DFT results

At the HSE06@PBE level, rhombohedral NaAuC2N2 (#148) (+0.5% biaxial strain in the (0001) plane) shows a calculated E_g (direct) of 2.123 eV.
According to HSE06, monoclinic ZnP4 (#14) has a calculated E_g (direct) of 0.893 eV.
At the HSE06@PBE level, monoclinic SnGe3O8 (#3) (-2% uniaxial strain along [001]) shows a calculated E_g (direct) of 3.550 eV.
According to r2SCAN, ThCN (C2/m) (+2% biaxial strain in the (100) plane) has a calculated E_g (direct) of 2.458 eV.
At the HSE06@PBE level, monoclinic HfGeSi4N8 (#6) shows a calculated E_g (direct) of 4.286 eV.
At the TASK level, CdZnSe2 (R3m) (on the lattice of MgZnSe2) shows a calculated E_g (direct) of 2.275 eV. Experimentally, unstrained CdZnSe2 (alloy, F-43m) has a band gap of 2.1 eV (experimental value quoted from Adachi's 2009 compilation).
At the WC level, trigonal ScCu2InO4 (#164) (+2% biaxial strain in the (0001) plane) shows a calculated E_g (direct) of 0.993 eV.
According to PBEsol, wurtzite GaP (P63mc) has a calculated E_g (direct) of 1.290 eV. When GaP (P63mc) is measured, the band gap is 2.19 eV (nanostructure, film, 10 K, photoluminescence excitation).